formula, symmetry, case, method, result, experiment
SrMn4CrO7, Cmc21, -, PBE+U, unit cell dimension a 6.071 angstrom; b-axis length 10.98 angstrom; c-axis length 10.49 angstrom, -
SrAgSF, P4/nmm, uniaxially strained by -1.2% along [001], PBEsol, unit cell dimension a 4.055 angstrom; c-axis length 8.807 angstrom; volumetric mass density 5.654 g/cm³; avg. NN distance r_NN 2.551 angstrom; shortest F–neighbor distance in the first coordination shell 2.462 angstrom; maximum distance from F to its first-shell neighbors 2.462 angstrom, unstrained SrAgSF (P4/nmm): a = 4.059 Å
ordered Cd0.5Zn0.5Sn2O5, Amm2, -, r2SCAN, unit cell dimension a 10.54 angstrom; b-axis length 3.939 angstrom; c-axis length 10.53 angstrom; volumetric mass density 6.172 g/cm³; avg. NN distance r_NN 2.030 angstrom, -
ordered Cd0.25Hg0.25Zn0.5S, P3m1, -1% equibiaxial strain in (0001), PBE, unit cell dimension a 3.975 angstrom; c-axis length 13.42 angstrom; volumetric mass density 5.173 g/cm³; avg. NN distance r_NN 2.428 angstrom; shortest Cd–neighbor distance in the first coordination shell 2.518 angstrom; maximum distance from Cd to its first-shell neighbors 2.540 angstrom, -
TmFe5Al7, Imm2, -, PBE, unit cell dimension a 5.005 angstrom; b-axis length 8.628 angstrom; c-axis length 8.617 angstrom, -
V2O5, I4/mmm, -, r2SCAN, unit cell dimension a 4.944 angstrom; c-axis length 8.728 angstrom; volumetric mass density 2.831 g/cm³; avg. NN distance r_NN 1.778 angstrom, V2O5 (Pmmn): density = 3.357 g/cm³
ordered Hf0.75Zr0.25O2, Amm2, +1.5% equibiaxial strain in (010), PBEsol, unit cell dimension a 3.615 angstrom; b-axis length 7.038 angstrom; c-axis length 10.44 angstrom; volumetric mass density 9.438 g/cm³; avg. NN distance r_NN 2.054 angstrom; shortest Hf–neighbor distance in the first coordination shell 2.044 angstrom, -
Ca3Os2MnO9, Cmcm, -, PBE+U, unit cell dimension a 5.711 angstrom; b-axis length 9.686 angstrom; c-axis length 13.69 angstrom, -
ordered Hf1.5Ti0.5CN, P4mm, -, PBE, unit cell dimension a 3.214 angstrom; c-axis length 9.046 angstrom; volumetric mass density 11.29 g/cm³; avg. NN distance r_NN 2.200 angstrom, -
CoB, Pnma, -1.6% biaxial strain in the (001) plane, LDA, unit cell dimension a 4.957 angstrom; b-axis length 2.983 angstrom; c-axis length 3.911 angstrom; volumetric mass density 8.009 g/cm³; avg. NN distance r_NN 1.929 angstrom; shortest B–neighbor distance in the first coordination shell 1.819 angstrom, "CoB (Pnma): a = 5.25, b = 3.042, c = 3.956 Å (powder X-ray diffraction, on the paper's own axes); unstrained CoB (Pnma): density = 7.25 g/cm³ (single crystal, 291 K, specific gravity)"
ordered Sn0.125Ge0.125Si0.75, P-42m, uniaxially strained by +1.5% along [110], PBE, unit cell dimension a 5.683 angstrom; c-axis length 5.621 angstrom; volumetric mass density 3.292 g/cm³; avg. NN distance r_NN 2.426 angstrom; shortest Ge–neighbor distance in the first coordination shell 2.441 angstrom; maximum distance from Ge to its first-shell neighbors 2.452 angstrom, -
InGaAlAs3, Pmm2, -0.75% uniaxial strain along [001], PBEsol, unit cell dimension a 4.120 angstrom; b-axis length 12.38 angstrom; c-axis length 5.766 angstrom; volumetric mass density 4.928 g/cm³; avg. NN distance r_NN 2.486 angstrom; shortest As–neighbor distance in the first coordination shell 2.450 angstrom, -